[DD-r2SCANH] SrMg2Sb2O8 [R-3]: computed E_g^dir = 5.307 eV
[PBEsol] CoPS [Pmn21, #31]: minimum optical phonon frequency ω_min at the Γ point (imaginary modes negative) = 197.8 cm⁻¹
[PET-OMat-S (machine-learned potential)] ScRuNiZn [Pmmm, #47]: compression modulus = 139 GPa
[WC] Ta2PtPd [Cmmm, #65]: N(E) within ~0.2 eV of E_F = 0.654 states/eV per atom, mean Fermi speed = 5.383 10⁵ m/s
[PBEsol] CaCrMnP2 [I-4m2, #119], (100) in-plane biaxial strain of +1.5%: net magnetization = 0.61 μB/atom
[HSE06] AlW4 [I4/m, #87]: N(E) within ~0.2 eV of E_F = 0.352 states/eV per atom
[PBEsol] VCr7 [I4/mmm]: mean atomic volume = 11.3 Å³ per atom
[r²SCAN] MgZn2O3 [P3m1], +1.5% biaxial strain in the (0001) plane: mean atomic volume = 12.1 Å³ per atom
[LDA] In2SnI4 [C2/m, #12], under 0.5 GPa pressure: mean atomic volume = 35.5 Å³ per atom
[PET-OMat-S (machine-learned potential)] Rb3YI6 [R-3, #148]: formation energy from the elements = -1.61 eV atom⁻¹
[r²SCAN] SrNiF6 [R-3m, #166], -4.5% biaxial strain parallel to (11-20), zero out-of-plane strain: minimum optical phonon frequency ω_min at the Γ point (imaginary modes negative) = -84.66 cm⁻¹, average electronic part of the relative permittivity = 3.211, isotropically averaged refractive index n(λ → ∞) = 1.792
[optB88-vdW] KNbO3 [P4mm, #99], under uniaxial strain of -4.5% in the [001] direction, other dimensions fixed (remark: without LO-TO splitting): highest-frequency Γ mode without LO–TO splitting = 582 cm⁻¹ [measured: unstrained KNbO3 (orthorhombic perovskite, Amm2): highest zone-centre phonon = 600 cm⁻¹ (ceramic, 300 K, Raman)]
[PBEsol] Pt2Pd3 [I4/mmm, #139], +1.5% biaxial strain parallel to (110), zero out-of-plane strain: minimum optical phonon frequency ω_min at the Γ point (imaginary modes negative) = 59.71 cm⁻¹
[HSE06] MgWO4 [Cmcm]: computed E_g^dir = 6.372 eV [measured: MgWO4 (wolframite, P2/c): band gap = 4.06 eV (direct, optical absorption)]
[HSE06+D3(BJ)] NaSi [P3m1, #156] (remark: doubtful: it includes the strain energy of another functional's geometry): formation energy from the elements = 0.05 eV atom⁻¹
[r2SCAN+D3(BJ)] Au2Br3Cl [Pm, #6]: minimum optical phonon frequency ω_min at the Γ point (imaginary modes negative) = 16.76 cm⁻¹